{"compound": "TiCo6Si3Ge3", "space_group": "No. 156", "method": "rSCAN", "total magnetic moment per atom [μB/atom]": 0.06}
{"compound": "Fe3Sn", "space_group": "No. 194", "method": "DFT (PBEsol)", "near-Fermi-level density of states (DOS, window half-width ≈ 0.4 eV) [states/eV per atom]": 0.749, "spin polarisation in the vicinity of the Fermi level [%]": -22.05, "maximum local spin moment [μ_B]": 2.207, "experiment": "ordered moment = 2.27 μB (single crystal, for Fe, 2 K, SQUID saturation magnetisation per Fe)"}
{"compound": "CoCu", "space_group": "P-6m2", "system": "(11-20) surface, 6.1 Å film", "method": "DFT (PBE)", "remark": "doubtful: it includes the strain energy of another functional's geometry", "surface formation energy [J m⁻²]": 2.43}
{"compound": "Ga2AlAs2Sb", "space_group": "No. 156", "system": "point defect Sn_Al, 1 in every 4 substituted", "method": "SCAN", "computed energy of the lowest unoccupied state relative to the highest occupied state [eV]": 0.000}
{"compound": "NaZnAs", "space_group": "P4/nmm", "system": "neutral Zn vacancy, 24-atom cell, from the pure elements", "method": "DFT (PBEsol)", "remark": "doubtful", "formation enthalpy [eV]": 1.15}
{"compound": "GeSi3O8", "space_group": "Cmmm", "system": "neutral Si vacancy (site 2 of 2), 24-atom cell", "method": "DFT (PBEsol)", "average outward relaxation of the first-neighbor shell around the defect [Å]": 0.101, "maximum host-atom displacement Δr_max [Å]": 0.121}
{"compound": "CuPt", "space_group": "P4/mmm", "method": "DFT-LDA", "remark": "doubtful", "near-Fermi-level density of states (DOS, window half-width ≈ 0.4 eV) [states/eV per atom]": 0.814}
{"compound": "LiAl3", "system": "film, in (100) orientation,, ≈10 Å thick, Al → Mg substitution at the outermost Al sites", "method": "DFT-LDA", "near-Fermi-level density of states (DOS, window half-width ≈ 0.2 eV) [states/eV per atom]": 0.409}
{"compound": "In2GaAlP4", "space_group": "No. 25", "system": "point defect Vac_Al^0, 32-site supercell", "method": "DFT (PBE)", "average outward relaxation of the first-neighbor shell around the defect [Å]": -0.061, "maximum host-atom displacement Δr_max [Å]": 0.095}
{"compound": "Ge3Si11", "space_group": "No. 8", "system": "point defect P_Si (site 2 of 11), 1 in every 22 substituted", "method": "rSCAN", "remark": "doubtful", "computed energy of the lowest unoccupied state relative to the highest occupied state [eV]": 0.000}
{"compound": "Na2LiSbO4", "space_group": "P-6m2", "system": "(11-20) surface, 9.0 Å film", "method": "PBE+D3(BJ)", "E_vac − EF [eV]": 4.65}
{"compound": "Ni6CuAg2In3", "space_group": "No. 187", "method": "DFT (PBEsol)", "computed E_gap [eV]": 0.00}
{"compound": "Sb2Se3", "space_group": "Pnma", "method": "PBE+D3(BJ)", "mean atomic volume [Å³ per atom]": 26.4, "experiment": "volume = 26.92 Å³/atom (diffraction)"}
{"compound": "InGa2PAs2 (100)", "space_group": "No. 44", "system": "film 8.1 angstroms in thickness", "method": "HSE06@PBE", "computed minimum vertical band gap [eV]": 1.865}
{"compound": "Cs2TiCl6", "space_group": "Fm-3m", "system": "(111) surface, 5.9 Å film", "method": "DFT (PBEsol)", "mean NN distance [Å]": 2.601, "slab thickness d between the centres of the outermost atoms [Å]": 2.708, "shortest nearest-neighbor distance [Å]": 2.345}
{"compound": "Ag3Sn (100)", "space_group": "No. 59", "system": "film 7.2 angstroms in thickness", "method": "revPBE", "remark": "doubtful: it includes the strain energy of another functional's geometry", "surface formation energy [J m⁻²]": 0.37}
{"compound": "Hf2AlTiC4", "space_group": "No. 47", "system": "point defect Vac_Hf^0, 32-atom supercell, elemental reference states", "method": "PET-MAD-S 1.6 (machine-learned potential)", "formation enthalpy [eV]": 9.86}
{"compound": "ZrNbN2 (11-20)", "space_group": "No. 187", "system": "film 7.7 angstroms in thickness", "method": "PET-OMat-S (machine-learned potential)", "surface formation energy [J m⁻²]": 2.13}
{"compound": "MgZnSi2O6", "space_group": "No. 15", "method": "DFT (PBE)", "average electron effective mass [m_0]": 0.46}
{"compound": "monoclinic GaAlO3 (110)", "space_group": "No. 12", "system": "film 5.8 angstroms in thickness", "method": "HSE06@PBE", "IP [eV]": 8.41}
{"compound": "wurtzite ZnO (10-10)", "space_group": "No. 186", "system": "film 8.5 angstroms in thickness", "method": "DFT (PBEsol)", "IP [eV]": 5.97, "experiment": "ionisation energy = 7.82 eV ((10-10) face)"}
{"compound": "bcc W", "method": "DFT-LDA", "near-Fermi-level density of states (DOS, window half-width ≈ 0.2 eV) [states/eV per atom]": 0.466, "Fermi velocity averaged over the Fermi surface [10⁵ m/s]": 8.247}
{"compound": "Sc2InN3", "space_group": "No. 164", "system": "point defect Pb_In, 1 in every 6 substituted", "method": "SevenNet-0+D3(BJ) (machine-learned potential)", "substitutional energy [eV]": 1.88}
{"compound": "HfZn2Ge", "space_group": "No. 123", "system": "point defect Vac_Ge^0, 32-site supercell", "method": "DFT (PBEsol)", "average outward relaxation of the first-neighbor shell around the defect [Å]": -0.069, "maximum host-atom displacement Δr_max [Å]": 0.135}
{"compound": "Li2AgCd (100)", "space_group": "No. 216", "system": "film 9.2 angstroms in thickness", "method": "PBE+D3", "remark": "doubtful: it includes the strain energy of another functional's geometry", "surface formation energy [J m⁻²]": 1.04}
{"compound": "LaCeBr6", "space_group": "No. 174", "system": "point defect S_Br (next to 8 Br, 1 Ce and 2 La), S doping level: 16.7%", "method": "DFT (PBE)", "total spin magnetic moment of the cell [μ_B]": 0.000, "maximum local spin moment [μ_B]": 0.000}
{"compound": "Cu2Ni3Sn2 (001)", "space_group": "No. 12", "system": "film 4.8 angstroms in thickness", "method": "DFT (PBE)", "E_vac − EF [eV]": 4.30}
{"compound": "Sn3PbO4", "system": "sheet", "method": "r2SCAN+rVV10", "remark": "doubtful", "electron affinity (EA) [eV]": 2.70}
{"compound": "theta-TaN", "space_group": "P-6m2", "system": "neutral N interstitial, 36-atom cell", "method": "DFT (PBEsol)", "near-Fermi-level density of states (DOS, window half-width ≈ 0.4 eV) [states/eV per atom]": 0.108}
{"compound": "WMoN2", "space_group": "No. 156", "system": "point defect Cl_N (site 3 of 4), 1 in every 16 substituted", "method": "DFT (PBEsol)", "remark": "doubtful", "substitutional energy [eV]": 4.46}
{"compound": "CoAgCu2", "space_group": "Pmm2", "system": "Li substituting for Ag, 12.5% Li", "method": "DFT (PBEsol)", "cell parameter a [Å]": 2.534, "lattice constant b [Å]": 4.231, "unit-cell edge length c [Å]": 4.632, "doped-site bond distance d_avg, averaged over the 12 nearest neighbours [Å]": 2.578, "atomic volume change ΔΩ/Ω0 [%]": -1.316}
{"compound": "GeSn3", "space_group": "P2/m", "system": "neutral Ge-on-Sn antisite (next to 2 Ge and 2 Sn), 32-atom cell, Sn-rich", "method": "DFT-LDA", "formation enthalpy [eV]": 0.08}